MgZn₄O₅ (space group R3m) (+0.5% biaxial strain in the (0001) plane) was studied in rigid-ion Morse (force field), where its V/N equals 11.8 Å3/atom. Hf₂Ni₃Si₄ (space group Cmce) was studied in optB88-vdW, where its V/N equals 13.7 Å3/atom. Ni3Fe (space group Fm-3m) was studied in SevenNet-l3i5 (machine-learned potential), where its formation energy equals 0.00 eV atom⁻¹. Within RPBE+D4, Mg₂ZnO₃ (space group P3̄m1) (-2.4% uniaxial strain along [0001]) is found to have an E_strain of 4.931 meV/atom and a uniaxial stress (+ tensile, − compressive) of -6.794 GPa. LaAgSb₂ (space group P4/nmm) (+2.4% biaxial strain in the (100) plane) was studied in PET-OMAD-S (machine-learned potential), where its E_strain equals 8.433 meV/atom and its half-trace of the in-plane stress tensor (compression negative) equals 2.317 GPa. Within DFT (PBE), SnGe (space group P6₃mc) is found to have a V/N of 29.9 Å3/atom. BaPSe₃ (space group P2₁/c) (on the lattice of BaPS3) was studied in DFT (PBE), where its calculated E_g^dir equals 2.054 eV. Within DFT-LDA, Ru₂IrNiAl₄ (space group R3̄m) is found to have a V/N of 12.6 Å3/atom. Within MACE-MPA-0 (machine-learned potential), HfZrTi₂O₈ (space group C2/m) is found to have a V/N of 11.8 Å3/atom. Within DFT (PBE), ZrW₂TiSi₄ (space group Pmm2) is found to have a formation energy of -0.25 eV atom⁻¹. Within AM05, antiperovskite La₃InC is found to have an average DOS within approximately ±0.2 eV of the Fermi level of 0.755 states/eV per atom. AlB₂As₃ (space group P3̄m1) (at 1.5 GPa) was studied in r2SCAN+rVV10, where its average DOS within approximately ±0.4 eV of the Fermi level equals 0.311 states/eV per atom. Within DFT (PBEsol), Cd₂SO (space group P4/mmm) is found to have a formation energy of -0.63 eV atom⁻¹. full-Heusler NiRh₂Sn was studied in rSCAN, where its V/N equals 14.6 Å3/atom. In the lab, it shows a volume of 14.44 Å³/atom (diffraction). Within DFT (PBE), CrNbVN3 (space group P-62m) is found to have a V/N of 10.1 Å3/atom. Within DFT (PBEsol), Ta₅Nb₂Ru₇ (space group P4/mmm) (+1.5% biaxial strain in the (001) plane) is found to have an average DOS within approximately ±0.4 eV of the Fermi level of 0.908 states/eV per atom and a half-trace of the in-plane stress tensor (compression negative) of 4.497 GPa. Within DFT (PBEsol), LuGa₂AlO₆ (space group R3) is found to have a directional harmonic mean hole mass ⟨1/m_h*⟩⁻¹ of 2.286 mₑ. InGaAl₂Sb₄ (space group P1) (P1 order with 54% unlike pairs) was studied in PET-OMAD-S+D3(BJ) (machine-learned potential), where its polycrystalline longitudinal sound velocity equals 4.081 km s⁻¹, its polycrystalline transverse sound velocity equals 2.226 km s⁻¹ and its Debye temperature from elastic wave velocities equals 239.9 K. A freestanding sheet of Bi₂Sb₂SeS₃Te₂ was studied in TPSS (remark: doubtful), where its electron affinity χ equals 4.77 eV. Within DFT-LDA, GaVGe₂ (space group R3m) (on the lattice of InVGe2) is found to have an average DOS within approximately ±0.2 eV of the Fermi level of 0.565 states/eV per atom and an average Fermi velocity of 3.730 10⁵ m/s. HgCdSTe (space group P3m1) was studied in r2SCAN meta-GGA, where its softest optical mode frequency at q = 0 (negative if unstable) equals 19.20 cm^-1. Ga4TeSeS2 (space group Fmm2) (-0.5% uniaxial strain along [001]) was studied in PET-OMAD-S (machine-learned potential), where its V/N equals 22.6 Å3/atom. Within HSE06@PBE, CdBe₃F₈ (space group C2/m) is found to have a calculated E_g^dir of 7.676 eV. Within PET-OMat-S (machine-learned potential), Pt₂PdIrSi₄ (space group Pm) is found to have a bulk elastic modulus of 177 GPa.